Relaxed structures from a DFT study of Fe on In's site in ZnInGaO4 (R3m)

They can include metastable forms and reference structures, such as a clean host or a free molecule. Learned potentials proposed many of the starting structures, and made any amorphous part.

A periodic cell (FeGa9In8O36Zn9, charge +1, net moment 6 μB), relaxed in DD-RSH-CAM with forces of up to 0.12 eV/Å left:
63
Lattice="-4.966 -8.6013 0 4.966 -8.6013 0 -1.6553 -4.7785 8.5883" pbc="T T T"
Zn 1.659 -14.327 0.171
O -1.654 -12.428 0.545
O -0.005 -15.295 0.556
O 1.663 -12.4 0.595
O -3.304 -9.56 0.566
O 0.002 -9.552 0.572
O 3.31 -9.581 0.552
O -1.641 -6.698 0.586
O 1.649 -6.698 0.574
O -0.016 -3.816 0.572
O -0.005 -17.212 2.475
Ga -0.01 -15.31 2.527
O 1.651 -14.351 2.484
O -1.649 -14.345 2.512
Ga -1.645 -12.433 2.497
Ga 1.634 -12.421 2.52
O -0.009 -11.464 2.502
Ga -3.318 -9.555 2.528
Ga 0.006 -9.563 2.533
Ga 3.333 -9.565 2.513
Ga 1.664 -6.697 2.538
O 0.007 -5.726 2.548
Ga 0 -3.819 2.519
O -3.306 -11.471 2.553
O 3.306 -11.463 2.597
O -1.657 -8.611 2.556
O 1.689 -8.622 2.561
Ga -1.645 -6.699 2.554
O 1.594 -12.476 4.448
O 0.002 -15.371 4.475
O -3.303 -15.3 4.495
O -1.625 -12.45 4.455
O -4.969 -12.386 4.514
O 0.011 -9.568 4.49
O -3.411 -9.521 4.504
O -1.668 -6.681 4.498
O -1.508 -18.148 4.563
In -3.259 -11.484 5.42
In 3.216 -11.524 5.379
Fe 0.006 -17.106 5.468
In -1.648 -14.353 5.539
In -0.012 -11.471 5.543
In -1.673 -8.606 5.522
In 1.684 -8.607 5.544
In 1.635 -14.363 5.555
In 0.003 -5.739 5.556
O -1.561 -16.283 6.546
O -3.404 -7.702 6.542
O -0.005 -13.387 6.58
O -3.31 -13.348 6.567
O -1.697 -10.517 6.568
O 1.692 -10.536 6.556
O -0.006 -7.654 6.583
O -1.661 -4.743 6.564
O -4.848 -10.237 6.691
Zn 1.639 -16.257 8.533
Zn -1.642 -16.242 8.551
Zn -3.306 -13.378 8.568
Zn 0 -13.387 8.575
Zn -1.658 -10.516 8.579
Zn 1.652 -10.524 8.566
Zn -0.004 -7.645 8.57
Zn -1.656 -4.782 8.571

A periodic cell (FeGa9In8O36Zn9, net moment 5 μB), relaxed in DD-RSH-CAM with forces of up to 0.17 eV/Å left:
63
Lattice="-4.966 -8.6013 0 4.966 -8.6013 0 -1.6553 -4.7785 8.5883" pbc="T T T"
Zn 0 -17.202 0.017
O 0.012 -15.268 0.557
O -1.65 -12.424 0.568
O 1.663 -12.428 0.591
O -3.292 -9.567 0.565
O 0.002 -9.562 0.568
O 3.296 -9.58 0.557
O -1.667 -6.686 0.568
O 1.657 -6.692 0.566
O -0.01 -3.815 0.568
O 0.002 -17.203 2.417
Ga 0.007 -15.303 2.536
O -1.645 -14.341 2.53
Ga -1.649 -12.424 2.528
Ga 1.659 -12.425 2.537
O -3.308 -11.468 2.532
O 0.004 -11.471 2.522
Ga -3.317 -9.553 2.535
Ga 0.004 -9.562 2.528
Ga 3.324 -9.557 2.535
O -1.654 -8.603 2.535
O 1.666 -8.606 2.531
Ga -1.657 -6.691 2.531
Ga 1.661 -6.693 2.531
O 0.004 -5.736 2.513
Ga 0 -3.82 2.531
O 1.655 -14.342 2.551
O 3.317 -11.464 2.557
O -1.564 -18.102 4.489
O -0.003 -15.397 4.489
O -3.306 -15.294 4.487
O -4.964 -12.423 4.491
O -1.653 -12.427 4.478
O 1.659 -12.428 4.484
O 0.003 -9.558 4.478
O -3.392 -9.511 4.484
O -1.653 -6.691 4.491
In -1.643 -14.356 5.53
In 1.644 -14.355 5.532
In 0.003 -11.469 5.536
In -3.319 -11.449 5.527
In 3.321 -11.448 5.531
In -1.677 -8.603 5.525
In 1.68 -8.602 5.53
Fe -0.003 -17.202 5.556
In 0 -5.732 5.565
O -4.963 -10.396 6.55
O -3.407 -7.703 6.549
O -1.564 -16.298 6.563
O -3.303 -13.373 6.586
O -0.003 -13.391 6.574
O -1.665 -10.506 6.577
O 1.664 -10.504 6.575
O -0.001 -7.653 6.585
O -1.662 -4.773 6.596
Zn -0.001 -19.095 8.546
Zn 1.639 -16.256 8.542
Zn -1.639 -16.257 8.561
Zn -3.308 -13.38 8.575
Zn 0.002 -13.388 8.572
Zn -1.661 -10.51 8.58
Zn 1.663 -10.512 8.573
Zn 0.001 -7.648 8.576

A periodic cell (FeGa9In8O36Zn9, charge +3), relaxed in DD-RSH-CAM with forces of up to 0.38 eV/Å left:
63
Lattice="-4.966 -8.6013 0 4.966 -8.6013 0 -1.6553 -4.7785 8.5883" pbc="T T T"
Zn -1.683 -8.563 0.043
Zn -0.003 -5.735 0.016
O 0.005 -15.239 0.312
Zn 0.032 -11.445 0.332
O -1.65 -12.421 0.555
O 1.669 -12.449 0.632
O -3.329 -9.559 0.551
O 3.3 -9.582 0.56
O 0.013 -9.511 0.579
O 1.694 -6.687 0.577
O -1.687 -6.648 0.62
O -0.002 -3.817 0.571
Ga -0.026 -15.266 2.146
O -0.005 -17.093 2.45
Ga -1.668 -12.408 2.515
O 0.006 -11.455 2.478
Ga -3.35 -9.525 2.485
Ga -0.009 -9.522 2.539
Ga 3.362 -9.55 2.537
O -1.69 -8.604 2.536
Ga 1.688 -6.679 2.533
Ga 0.005 -3.821 2.533
O 1.534 -14.402 2.645
O -1.577 -14.347 2.595
Ga 1.658 -12.452 2.591
O 3.309 -11.466 2.586
O -3.313 -11.434 2.55
Ga -1.688 -6.692 2.574
O 0.009 -5.749 2.564
O 1.699 -8.602 2.655
O -1.648 -12.353 4.446
O -1.406 -18.153 4.539
O -3.256 -15.248 4.535
O 1.622 -12.474 4.503
O -4.946 -12.417 4.517
O -0.035 -9.565 4.451
O -3.475 -9.473 4.507
O -1.708 -6.695 4.527
O -0.459 -15.817 5.043
In 1.679 -8.624 5.315
In -1.773 -14.12 5.544
In 3.303 -11.49 5.459
In -3.303 -11.437 5.485
In 0.009 -11.444 5.529
Fe 0.144 -17.431 5.571
In 1.672 -14.366 5.626
In -1.638 -8.611 5.561
In -0.012 -5.74 5.555
O -1.148 -16.255 6.256
O -0.019 -13.428 6.529
O 1.694 -10.446 6.471
O -4.9 -10.294 6.534
O -3.436 -7.84 6.505
O 0.065 -7.665 6.544
O -3.357 -13.305 6.631
O -1.668 -10.525 6.574
O -1.669 -4.775 6.573
Zn 1.606 -10.455 8.436
Zn -4.906 -10.457 8.529
Zn -0.007 -7.641 8.541
Zn -1.664 -4.819 8.531
Zn 0.018 -13.373 8.564
Zn -3.326 -7.68 8.578

A periodic cell (FeGa9In8O36Zn9, charge +3, net moment 4 μB), relaxed in DD-RSH-CAM with forces of up to 0.14 eV/Å left:
63
Lattice="-4.966 -8.6013 0 4.966 -8.6013 0 -1.6553 -4.7785 8.5883" pbc="T T T"
Zn -0.001 -5.734 0.015
Zn -1.683 -8.56 0.065
O -0.015 -15.263 0.34
Zn 0.031 -11.465 0.367
O -1.645 -12.441 0.55
O 1.679 -12.46 0.608
O -3.336 -9.559 0.558
O 3.305 -9.556 0.572
O 0.023 -9.528 0.555
O 1.702 -6.687 0.579
O -1.678 -6.643 0.619
O -0.011 -3.82 0.557
Ga -0.016 -15.278 2.163
Ga -1.669 -12.416 2.504
O -3.311 -11.466 2.483
O 0.014 -11.465 2.471
Ga -3.313 -9.55 2.485
Ga -0.012 -9.524 2.516
Ga 3.341 -9.545 2.536
O -1.666 -8.594 2.476
Ga 1.688 -6.674 2.527
Ga 0.004 -3.824 2.522
O 0.007 -17.097 2.552
O -1.566 -14.356 2.636
O 1.542 -14.399 2.643
Ga 1.671 -12.456 2.587
O 3.309 -11.458 2.571
O 1.676 -8.589 2.644
Ga -1.673 -6.689 2.56
O 0.023 -5.751 2.553
O -1.656 -12.299 4.43
O -3.311 -9.567 4.443
O -0.073 -9.578 4.429
O -1.519 -18.12 4.532
O 1.637 -12.464 4.507
O -4.942 -12.425 4.488
O -1.686 -6.695 4.503
O -3.25 -15.251 4.551
O -0.588 -15.737 5.184
In 1.593 -8.646 5.283
Fe 0.212 -17.555 5.486
In -1.829 -14.018 5.527
In 3.316 -11.48 5.491
In -3.312 -11.447 5.531
In 0.013 -11.436 5.53
In -0.022 -5.737 5.536
In 1.724 -14.327 5.643
In -1.641 -8.603 5.569
O -1.137 -16.124 6.309
O -0.031 -13.418 6.511
O 1.673 -10.442 6.476
O -3.401 -7.723 6.499
O 0.059 -7.667 6.541
O -4.937 -10.487 6.562
O -1.654 -10.521 6.595
O -1.644 -4.765 6.582
O -3.39 -13.305 6.653
Zn 1.608 -10.467 8.432
Zn -4.915 -10.489 8.521
Zn -1.656 -4.82 8.533
Zn 0.017 -13.366 8.555
Zn -3.317 -7.662 8.57
Zn -0.008 -7.65 8.551

A periodic cell (FeGa9In8O36Zn9, charge +3, net moment 4 μB), relaxed in DD-RSH-CAM with forces of up to 0.25 eV/Å left:
63
Lattice="-4.966 -8.6013 0 4.966 -8.6013 0 -1.6553 -4.7785 8.5883" pbc="T T T"
Zn -0.001 -5.742 0.024
Zn 0.004 -11.471 0.193
Zn 3.313 -11.483 0.184
O 0.014 -15.245 0.542
O -3.128 -9.668 0.522
O 3.275 -9.549 0.539
O 1.655 -12.456 0.615
O -1.67 -12.444 0.598
O 0.006 -9.528 0.566
O -1.693 -6.656 0.584
O 1.673 -6.694 0.579
O 0.011 -3.846 0.604
O 0.056 -17.224 2.389
Ga 0.017 -15.316 2.501
Ga -1.653 -12.425 2.545
Ga 1.656 -12.401 2.537
O -0.003 -11.456 2.463
O -3.301 -11.437 2.526
O 3.332 -11.435 2.495
Ga 0.003 -9.545 2.517
Ga 3.328 -9.536 2.509
O -1.679 -8.61 2.509
Ga -1.668 -6.696 2.534
Ga 1.666 -6.7 2.539
O -1.608 -14.364 2.605
Ga -3.293 -9.565 2.617
O 1.676 -8.613 2.561
O -0.007 -5.756 2.561
Ga 0.018 -3.827 2.566
O 1.629 -14.338 2.681
O 1.672 -12.31 4.448
O -0.018 -9.581 4.448
O -1.539 -18.053 4.493
O -3.289 -15.301 4.502
O -4.961 -12.409 4.507
O -1.638 -12.389 4.471
O -3.356 -9.517 4.515
O -1.699 -6.737 4.543
O 0.024 -15.505 4.609
Fe 0.055 -17.352 5.345
In 1.645 -14.219 5.299
In -1.632 -14.297 5.432
In 1.627 -8.635 5.421
In 3.329 -11.425 5.533
In -1.608 -8.639 5.514
In 0.003 -5.74 5.543
In -3.297 -11.476 5.556
In -0.001 -11.45 5.559
O 0.044 -13.412 6.513
O -4.966 -10.368 6.518
O -3.284 -13.381 6.564
O -1.667 -10.498 6.601
O 1.673 -10.479 6.561
O 0.016 -7.674 6.56
O -1.692 -4.777 6.556
O -1.762 -16.187 6.711
O -3.455 -7.962 6.722
Zn 0.003 -19.077 8.503
Zn -0.027 -13.37 8.525
Zn -3.192 -13.28 8.515
Zn 3.018 -13.201 8.455
Zn -0.007 -7.81 8.512
Zn 1.64 -10.483 8.552

A periodic cell (FeGa9In8O36Zn9, charge +3, net moment 6 μB), relaxed in DD-RSH-CAM:
63
Lattice="-4.966 -8.6013 0 4.966 -8.6013 0 -1.6553 -4.7785 8.5883" pbc="T T T"
Zn -0.001 -5.739 0.017
Zn -0.002 -11.472 0.2
Zn 3.294 -11.48 0.171
O 0.015 -15.249 0.543
O -3.123 -9.672 0.528
O 3.277 -9.546 0.545
O 1.652 -12.458 0.622
O -1.682 -12.449 0.599
O 0.007 -9.518 0.569
O -1.69 -6.655 0.583
O 1.677 -6.691 0.573
O -0.005 -3.837 0.588
O 0.058 -17.223 2.404
Ga 0.022 -15.321 2.499
Ga -1.652 -12.43 2.548
Ga 1.653 -12.404 2.54
O -0.008 -11.455 2.453
O -3.304 -11.446 2.523
O 3.331 -11.434 2.497
Ga 0.006 -9.545 2.517
Ga 3.33 -9.534 2.516
O -1.675 -8.606 2.51
Ga -1.665 -6.692 2.535
Ga 1.672 -6.698 2.532
O -1.602 -14.368 2.616
Ga -3.29 -9.569 2.607
O 1.676 -8.609 2.572
O -0.003 -5.752 2.56
Ga 0.012 -3.826 2.558
O 1.629 -14.346 2.677
O -0.013 -9.585 4.447
O -1.538 -18.059 4.492
O -3.286 -15.297 4.505
O -4.966 -12.412 4.504
O -1.633 -12.392 4.474
O 1.669 -12.319 4.45
O -3.33 -9.536 4.5
O -1.694 -6.731 4.541
O 0.037 -15.517 4.629
Fe 0.089 -17.364 5.324
In 1.651 -14.226 5.322
In -1.632 -14.297 5.441
In 1.627 -8.63 5.418
In 3.334 -11.425 5.528
In -1.604 -8.637 5.503
In 0.011 -5.739 5.549
In -3.297 -11.482 5.55
In 0.001 -11.447 5.567
O 0.041 -13.409 6.515
O -4.952 -10.371 6.519
O -3.286 -13.378 6.57
O -1.669 -10.493 6.596
O 1.68 -10.476 6.551
O 0.006 -7.669 6.559
O -1.681 -4.779 6.56
O -1.817 -16.152 6.74
O -3.503 -7.958 6.692
Zn 0.007 -19.075 8.509
Zn -0.026 -13.369 8.523
Zn -3.197 -13.276 8.52
Zn 3.02 -13.202 8.456
Zn 1.646 -10.483 8.544
Zn -0.015 -7.807 8.51

A periodic cell (FeGa9In8O36Zn9, charge +1, net moment 2 μB), relaxed in DD-RSH-CAM:
63
Lattice="-4.966 -8.6013 0 4.966 -8.6013 0 -1.6553 -4.7785 8.5883" pbc="T T T"
Zn 0.044 -11.494 0
Zn 4.961 -8.599 0.004
Zn -0.008 -5.73 0.003
O 0.019 -15.254 0.533
O -3.292 -9.568 0.547
O 3.287 -9.592 0.533
O -1.646 -12.422 0.566
O 1.675 -12.436 0.622
O 0.003 -9.567 0.566
O -1.675 -6.683 0.578
O 1.662 -6.694 0.572
O -0.014 -3.81 0.578
O -0.006 -17.199 2.369
Ga 0.005 -15.316 2.505
Ga -1.645 -12.419 2.527
O 0.005 -11.471 2.523
Ga 0.001 -9.568 2.527
Ga -3.338 -9.541 2.5
Ga 3.335 -9.548 2.505
Ga -1.664 -6.694 2.542
Ga 1.667 -6.696 2.537
O 0.004 -5.736 2.536
Ga 0 -3.812 2.542
O 1.636 -14.354 2.6
O -1.63 -14.346 2.56
Ga 1.659 -12.426 2.557
O -3.308 -11.444 2.561
O 3.318 -11.441 2.598
O -1.674 -8.615 2.56
O 1.677 -8.617 2.561
O -1.474 -18.045 4.52
O -0.007 -15.505 4.52
O -3.291 -15.303 4.51
O -4.957 -12.414 4.512
O -1.656 -12.42 4.479
O 1.658 -12.425 4.494
O -0.005 -9.559 4.479
O -3.508 -9.443 4.52
O -1.659 -6.703 4.512
Fe -0.002 -17.201 5.527
In -1.637 -14.352 5.505
In 1.641 -14.361 5.517
In 0.001 -11.469 5.529
In -3.318 -11.446 5.518
In 3.326 -11.443 5.518
In -1.678 -8.605 5.519
In 1.679 -8.609 5.505
In -0.003 -5.732 5.573
O -1.449 -16.365 6.527
O -4.958 -10.301 6.522
O -3.489 -7.757 6.522
O -3.292 -13.375 6.583
O -0.008 -13.406 6.553
O -1.682 -10.496 6.564
O 1.674 -10.491 6.553
O 0.006 -7.662 6.583
O -1.669 -4.77 6.588
Zn 0.005 -19.074 8.541
Zn 1.623 -16.271 8.543
Zn -3.308 -13.38 8.572
Zn -0.001 -13.39 8.558
Zn 1.663 -10.507 8.559
Zn 0.002 -7.648 8.572

A periodic cell (FeGa9In8O36Zn9, charge +1, net moment 4 μB), relaxed in DD-RSH-CAM with forces of up to 0.14 eV/Å left:
63
Lattice="-4.966 -8.6013 0 4.966 -8.6013 0 -1.6553 -4.7785 8.5883" pbc="T T T"
Zn 4.956 -8.595 0.004
Zn 0.027 -11.489 0.19
O -3.304 -9.561 0.54
O 0 -15.266 0.563
O -1.666 -12.435 0.567
O 1.695 -12.446 0.625
O 3.289 -9.569 0.562
O 0.004 -9.547 0.565
O -1.666 -6.685 0.571
O 1.665 -6.697 0.562
O -0.011 -3.816 0.572
O 0 -17.202 2.454
Ga 0 -15.305 2.531
Ga -1.67 -12.413 2.515
O -3.316 -11.456 2.515
O 0.005 -11.473 2.468
Ga -3.318 -9.553 2.499
Ga -0.018 -9.553 2.513
Ga 3.323 -9.547 2.53
O -1.668 -8.602 2.514
Ga -1.661 -6.693 2.535
Ga 1.659 -6.693 2.512
O 0.009 -5.739 2.527
Ga -0.001 -3.815 2.536
O 1.643 -14.352 2.58
O -1.65 -14.333 2.57
Ga 1.675 -12.434 2.567
O 3.319 -11.445 2.583
O 1.654 -8.609 2.57
O -0.052 -9.59 4.449
O -1.573 -18.053 4.534
O -0.04 -15.411 4.527
O -3.282 -15.31 4.501
O -4.958 -12.426 4.498
O -1.653 -12.367 4.451
O 1.645 -12.416 4.502
O -3.385 -9.514 4.472
O -1.648 -6.697 4.498
In -1.654 -14.266 5.388
In 1.588 -8.64 5.383
Fe 0.101 -17.258 5.47
In 1.645 -14.36 5.534
In -3.322 -11.447 5.538
In 3.328 -11.444 5.536
In -1.681 -8.602 5.537
In -0.002 -11.469 5.559
In -0.006 -5.73 5.562
O -4.951 -10.407 6.546
O -3.396 -7.708 6.546
O -3.276 -13.39 6.56
O -0.037 -13.419 6.553
O -1.662 -10.508 6.584
O 1.669 -10.457 6.553
O 0.028 -7.671 6.56
O -1.669 -4.768 6.589
O -1.421 -16.367 6.707
Zn 0.003 -19.098 8.551
Zn 1.643 -16.256 8.552
Zn -3.311 -13.374 8.559
Zn -0.002 -13.387 8.554
Zn -1.665 -10.508 8.587
Zn 1.659 -10.509 8.555
Zn -0.006 -7.65 8.56

A periodic cell (FeGa9In8O36Zn9, charge +3, net moment 6 μB), relaxed in HSE06 with forces of up to 0.13 eV/Å left:
63
Lattice="-4.966 -8.6013 0 4.966 -8.6013 0 -1.6553 -4.7785 8.5883" pbc="T T T"
Zn 0.015 -11.5 0.001
Zn 3.293 -11.461 0.1
O 0.019 -15.243 0.465
O -3.294 -9.573 0.526
O -0.042 -9.569 0.532
O 3.279 -9.549 0.529
O -0.012 -3.816 0.543
O -1.671 -12.427 0.568
O 1.663 -12.43 0.585
O -1.676 -6.656 0.577
O 1.672 -6.676 0.562
O 0.035 -17.206 2.315
Ga 0.034 -15.313 2.403
Ga -1.638 -12.433 2.544
Ga 1.645 -12.43 2.544
O 0.002 -11.475 2.492
O 3.319 -11.467 2.497
O -3.308 -11.432 2.547
Ga -0.018 -9.57 2.516
Ga 3.302 -9.55 2.506
O -1.701 -8.617 2.534
O 1.642 -8.608 2.513
Ga 1.676 -6.697 2.533
O 0.016 -5.728 2.546
O -1.578 -14.383 2.601
O 1.624 -14.36 2.602
Ga -3.33 -9.548 2.644
Ga -1.658 -6.687 2.553
Ga 0.008 -3.818 2.564
O -1.563 -18.106 4.436
O -3.261 -15.303 4.514
O -4.963 -12.393 4.525
O -1.657 -12.436 4.484
O 1.658 -12.423 4.479
O -0.025 -9.568 4.461
O -1.656 -6.699 4.521
O 0.099 -15.62 4.64
O -3.517 -9.444 4.585
In -1.629 -14.364 5.537
In 1.69 -14.299 5.525
In -3.303 -11.469 5.544
In -0.012 -11.467 5.534
In 3.305 -11.439 5.495
In -1.637 -8.604 5.535
In 1.664 -8.623 5.477
Fe -0.068 -17.26 5.563
In 0.027 -5.737 5.565
O -1.448 -16.416 6.538
O 1.669 -10.502 6.544
O -4.986 -10.267 6.532
O -3.291 -13.373 6.611
O 0.007 -13.421 6.557
O -1.691 -10.492 6.584
O -3.369 -7.661 6.642
O 0.028 -7.657 6.594
O -1.634 -4.76 6.607
Zn 0.019 -19.062 8.536
Zn 3.192 -13.31 8.532
Zn 1.638 -10.492 8.513
Zn -0.01 -7.716 8.544
Zn -0.039 -13.366 8.555
Zn -3.273 -13.305 8.564
Zn -1.651 -10.516 8.581

A periodic cell (FeGa9In8O36Zn9, charge +3, net moment 2 μB), relaxed in HSE06 with forces of up to 0.17 eV/Å left:
63
Lattice="-4.966 -8.6013 0 4.966 -8.6013 0 -1.6553 -4.7785 8.5883" pbc="T T T"
Zn 0.036 -11.491 0.025
Zn -0.004 -5.736 0.003
O 0.014 -15.237 0.479
O -3.284 -9.576 0.518
O -0.016 -9.56 0.548
O 3.271 -9.589 0.492
O -1.663 -12.411 0.554
O 1.662 -12.436 0.627
O -1.685 -6.657 0.581
O 1.665 -6.697 0.563
O -0.033 -3.821 0.578
O 0.064 -17.233 2.246
Ga 0.019 -15.316 2.43
Ga -1.641 -12.426 2.533
O 0 -11.468 2.514
O -3.305 -11.437 2.549
Ga 0.008 -9.568 2.533
Ga 3.346 -9.553 2.463
O -1.677 -8.618 2.538
Ga 1.675 -6.703 2.535
O -1.606 -14.364 2.575
O 1.622 -14.364 2.631
Ga 1.653 -12.423 2.568
O 3.32 -11.43 2.59
Ga -3.301 -9.56 2.618
O 1.698 -8.63 2.577
Ga -1.665 -6.69 2.562
O 0.008 -5.742 2.572
Ga -0.002 -3.817 2.56
O -1.389 -18.003 4.504
O -0.006 -15.61 4.512
O -3.279 -15.307 4.528
O -4.953 -12.396 4.536
O -1.664 -12.419 4.48
O 1.666 -12.419 4.497
O -0.012 -9.553 4.481
O -1.673 -6.722 4.542
O -3.514 -9.434 4.552
In 1.644 -14.352 5.5
In -1.644 -14.341 5.502
In -3.307 -11.458 5.546
In 0 -11.469 5.524
In 3.325 -11.443 5.515
In 1.669 -8.608 5.495
Fe -0.004 -17.184 5.559
In -1.659 -8.611 5.561
In 0.004 -5.736 5.576
O -1.406 -16.392 6.538
O -0.004 -13.435 6.533
O 1.695 -10.477 6.537
O -4.965 -10.23 6.529
O -3.565 -7.792 6.539
O -3.298 -13.374 6.614
O -1.683 -10.5 6.585
O 0.008 -7.658 6.613
O -1.667 -4.773 6.6
Zn 0.014 -19.052 8.539
Zn -0.026 -13.38 8.529
Zn 3.188 -13.313 8.528
Zn 1.636 -10.488 8.527
Zn 1.609 -16.282 8.58
Zn -3.253 -13.301 8.568
Zn -0.035 -7.732 8.565

A periodic cell (FeGa9In8O36Zn9, charge +2, net moment 7 μB), relaxed in HSE06 with forces of up to 0.17 eV/Å left:
63
Lattice="-4.966 -8.6013 0 4.966 -8.6013 0 -1.6553 -4.7785 8.5883" pbc="T T T"
Zn -1.671 -8.584 0.013
Zn 0.031 -11.46 0.09
Zn 3.281 -11.456 0.071
O 0.005 -15.273 0.39
O -1.639 -12.426 0.535
O 0.01 -9.536 0.544
O -0.022 -3.805 0.533
O 1.665 -12.457 0.591
O -3.322 -9.561 0.562
O 3.309 -9.547 0.557
O -1.678 -6.665 0.588
O 1.677 -6.652 0.575
Ga 0.003 -15.294 2.26
O 0.001 -17.133 2.508
Ga -1.641 -12.429 2.528
O -3.3 -11.478 2.509
O 0.005 -11.466 2.478
O 3.31 -11.458 2.531
Ga -3.318 -9.552 2.515
Ga 0.002 -9.546 2.504
Ga 3.323 -9.536 2.524
O -1.663 -8.603 2.527
Ga -1.67 -6.692 2.544
Ga 1.679 -6.677 2.536
O 0.005 -5.736 2.538
Ga 0.003 -3.823 2.534
O -1.572 -14.364 2.588
O 1.577 -14.378 2.627
Ga 1.649 -12.436 2.554
O 1.669 -8.59 2.55
O -0.008 -9.568 4.446
O -1.567 -18.124 4.489
O -3.26 -15.274 4.507
O -4.961 -12.423 4.491
O -1.642 -12.427 4.481
O 1.646 -12.422 4.485
O -3.387 -9.533 4.481
O -1.685 -6.697 4.505
O -0.007 -15.545 4.875
In 1.651 -8.605 5.442
Fe 0.002 -17.429 5.484
In -3.304 -11.473 5.523
In 3.315 -11.472 5.524
In -0.005 -11.445 5.542
In -1.649 -8.617 5.477
In 0.005 -5.739 5.54
In -1.674 -14.274 5.601
In 1.672 -14.287 5.557
O -4.955 -10.455 6.549
O 1.673 -10.467 6.531
O -1.518 -16.309 6.606
O -3.319 -13.366 6.619
O 0.008 -13.347 6.597
O -1.68 -10.479 6.583
O -3.447 -7.706 6.597
O 0.007 -7.661 6.564
O -1.656 -4.784 6.579
Zn -4.929 -10.49 8.501
Zn 1.628 -10.481 8.485
Zn -1.65 -4.812 8.534
Zn 0.007 -13.343 8.581
Zn -1.664 -10.505 8.578
Zn -0.001 -7.646 8.551

A periodic cell (FeGa9In8O36Zn9, charge +2, net moment 3 μB), relaxed in HSE06 with forces of up to 0.16 eV/Å left:
63
Lattice="-4.966 -8.6013 0 4.966 -8.6013 0 -1.6553 -4.7785 8.5883" pbc="T T T"
Zn 0.04 -11.493 0.027
Zn -0.009 -5.734 -0.001
O 0.022 -15.249 0.478
O -3.289 -9.573 0.519
O 3.285 -9.595 0.494
O -1.651 -12.429 0.561
O 1.677 -12.442 0.633
O 0.008 -9.562 0.552
O -1.679 -6.675 0.581
O 1.662 -6.696 0.566
O -0.017 -3.814 0.577
O -0.005 -17.194 2.344
Ga 0.005 -15.315 2.411
Ga -1.647 -12.42 2.525
O 0.001 -11.467 2.519
Ga 0.001 -9.565 2.521
Ga -3.336 -9.539 2.465
Ga 3.34 -9.541 2.462
Ga 1.672 -6.699 2.538
Ga 0.001 -3.808 2.548
O -1.61 -14.362 2.583
O 1.613 -14.367 2.637
Ga 1.654 -12.421 2.568
O -3.308 -11.433 2.587
O 3.318 -11.421 2.61
O -1.681 -8.617 2.57
O 1.692 -8.623 2.581
Ga -1.668 -6.698 2.552
O 0.005 -5.738 2.571
O -1.418 -18.013 4.543
O -3.279 -15.306 4.526
O -4.962 -12.399 4.528
O -1.653 -12.425 4.476
O 1.658 -12.417 4.494
O -0.004 -9.556 4.472
O -3.536 -9.42 4.532
O -1.675 -6.713 4.533
O -0.007 -15.599 4.557
In -1.647 -14.34 5.517
In 1.648 -14.344 5.508
In -0.004 -11.461 5.521
In -3.313 -11.444 5.509
In 3.325 -11.443 5.527
In -1.666 -8.614 5.521
In 1.669 -8.608 5.508
Fe 0 -17.186 5.551
In 0.002 -5.729 5.578
O -0.002 -13.422 6.538
O 1.684 -10.486 6.545
O -4.956 -10.245 6.535
O -3.549 -7.8 6.547
O -1.416 -16.392 6.563
O -3.288 -13.364 6.591
O -1.691 -10.494 6.571
O 0.002 -7.664 6.587
O -1.675 -4.771 6.584
Zn -0.007 -13.385 8.538
Zn -4.944 -10.467 8.534
Zn 1.646 -10.502 8.533
Zn 1.623 -16.278 8.572
Zn -3.303 -13.371 8.566
Zn -0.001 -7.655 8.56
Zn -1.655 -4.79 8.553

A periodic cell (FeGa9In8O36Zn9, charge +1, net moment 6 μB), relaxed in HSE06 with forces of up to 0.10 eV/Å left:
63
Lattice="-4.966 -8.6013 0 4.966 -8.6013 0 -1.6553 -4.7785 8.5883" pbc="T T T"
Zn 1.649 -14.326 0.106
O -0.005 -15.294 0.539
O -1.655 -12.428 0.537
O 3.311 -9.587 0.541
O 1.661 -12.405 0.581
O -3.301 -9.56 0.556
O 0.003 -9.551 0.564
O -1.652 -6.692 0.563
O 1.649 -6.7 0.565
O -0.019 -3.817 0.563
O -0.003 -17.21 2.469
Ga -0.008 -15.309 2.522
O 1.649 -14.35 2.474
O -1.646 -14.344 2.516
Ga -1.649 -12.431 2.5
Ga 1.636 -12.422 2.517
O -0.009 -11.465 2.505
Ga -3.314 -9.553 2.525
Ga 0.009 -9.562 2.532
Ga 3.339 -9.568 2.51
Ga -1.649 -6.696 2.545
Ga 1.666 -6.698 2.537
O 0.008 -5.73 2.545
Ga -0.001 -3.821 2.516
O -3.309 -11.47 2.552
O 3.306 -11.465 2.606
O -1.653 -8.607 2.553
O 1.695 -8.624 2.565
O 0.004 -15.374 4.48
O -3.3 -15.301 4.497
O 1.603 -12.468 4.456
O -4.968 -12.396 4.513
O -1.636 -12.442 4.463
O 0.017 -9.564 4.493
O -3.403 -9.513 4.499
O -1.668 -6.679 4.496
O -1.504 -18.142 4.561
In -3.28 -11.468 5.45
In 3.241 -11.513 5.413
Fe 0.013 -17.107 5.481
In -1.65 -14.347 5.546
In -0.015 -11.471 5.55
In -1.671 -8.603 5.522
In 1.638 -14.36 5.562
In 1.686 -8.604 5.557
In 0.004 -5.74 5.564
O -1.558 -16.284 6.563
O -0.004 -13.388 6.594
O -3.312 -13.349 6.585
O -1.692 -10.509 6.586
O 1.688 -10.533 6.571
O -3.402 -7.705 6.553
O -0.006 -7.656 6.597
O -1.662 -4.749 6.582
O -4.887 -10.283 6.657
Zn -1.645 -16.242 8.549
Zn -3.327 -7.66 8.527
Zn -3.306 -13.38 8.564
Zn 0.003 -13.39 8.575
Zn -1.656 -10.514 8.575
Zn 1.65 -10.523 8.564
Zn -0.006 -7.646 8.57
Zn -1.654 -4.785 8.568
